First-principles data

At the r2SCAN+U level, MgNi2SbO6 (R3) shows an atomic volume of 10 Å³ per atom.
According to r2SCAN+rVV10, MgGa2Br8 (C2/m) has an atomic volume of 31 Å³ per atom.
At the DFT-r2SCAN level, Ru3Pt5 (P4/mmm) shows an atomic volume of 15 Å³ per atom.
At the r2SCAN+rVV10 level, TlAg3TiSe4 (P-43m) shows an atomic volume of 28 Å³ per atom.
Experiment gives BaSe (Fm-3m) a volume of 35.94 Å³/atom (diffraction). According to r2SCAN+rVV10, BaSe (R3m) has an atomic volume of 36 Å³ per atom.
At the DFT-r2SCAN level, Sc4Pd15In (P4/mmm) shows an atomic volume of 16 Å³ per atom.
According to r2SCAN+rVV10, RbAu2As (Cmcm) has an atomic volume of 30 Å³ per atom.
Experiment gives K2ReH9 (P-62m) a volume of 12.23 Å³/atom (diffraction). According to DFT-r2SCAN, K2ReH9 (P-62m) has an atomic volume of 12 Å³ per atom.
According to r2SCAN+rVV10, YAlSe3 (Ama2) has an atomic volume of 29 Å³ per atom.
At the DFT-r2SCAN level, GdPd2Ga (Pnma) shows an atomic volume of 18 Å³ per atom.
According to DFT-r2SCAN, LaCeCu2O2Se2 (P4mm) has an atomic volume of 18 Å³ per atom.
According to r2SCAN+U, VPO4·2H2O (P21/c) has an atomic volume of 9 Å³ per atom.